First-principles data

PBEsol predicts that BiTeU [P4/nmm] ((001) in-plane biaxial strain of +3%) has a net moment of 0.89 μB/atom. As measured, unstrained BiTeU (P4/nmm) has a saturation moment per atom of 0.7333 μB (single crystal, along c, 2 K, VSM magnetisation against field).
HSEsol predicts that CsTe₅TiU [Pmma] ((001) in-plane biaxial strain of +2.4%) has a net moment of 0.32 μB/atom.
HSE06 gives Cl₃CsV [P6₃/mmc] (remark: doubtful: the run may have ended in a false, metastable or unconverged electronic or spin state) a net moment of 0.50 μB/atom.
HSE06 gives CdMnS₂ [Cm] ((100) in-plane biaxial strain of -0.5%) a net moment of 0.00 μB/atom.
r²SCAN predicts that Ag₂CrFS₂ [P3̄m1] (parallel spin alignment) has a net moment of 0.50 μB/atom.
AM05 gives MnRhCoGe [F-43m] (+2% uniaxial strain along [111]) a net moment of 1.25 μB/atom. In the lab, MnRhCoGe (LiMgPdSn-type (Y-type) cubic Heusler, F-43m) shows a saturation moment per atom of 1.225 μB (5 K, vibrating sample magnetometry up to 50 kOe).
PBEsol gives B₄Mn₂W [Immm] ((010) in-plane biaxial strain of +1.5%) a net moment of 0.49 μB/atom.
PBEsol predicts that WIrCoCu [F-43m] (at 2 GPa) has a net moment of 0.26 μB/atom.
r²SCAN predicts that Pb2RuTaO6 [P4/mmm] (at 5 GPa) has a net moment of 0.10 μB/atom.
PBEsol gives Ag₂Ni [C2/m] (under 16 GPa) a net moment of 0.04 μB/atom.
WC predicts that DyOSn [P4/nmm] (remark: not the ground state) has a net moment of 1.62 μB/atom.
PBEsol predicts that stannite Cu₂MnS₄Sn [I4̄2m] (-0.5% strain applied along the [001] axis) has a net moment of 0.60 μB/atom. Measurements on unstrained Cu2MnS4Sn (I-42m) find a saturation moment per atom of 0.5875 μB (in a saturating field, 1.4 K, vibrating-sample magnetometry).
r²SCAN predicts that CoFeRh₈ [Cmmm] has a net moment of 0.69 μB/atom.
LDA predicts that AgNiPt [Imma] (under 4.5 GPa) has a net moment of 0.17 μB/atom.
PBEsol+SOC gives C₂FeLu [P4/nmm] (remark: doubtful: the result may owe much to the strain of another method's geometry) a net moment of 0.36 μB/atom.
HISS predicts that CrPt2Cd [P4/mmm] has a net moment of 0.00 μB/atom.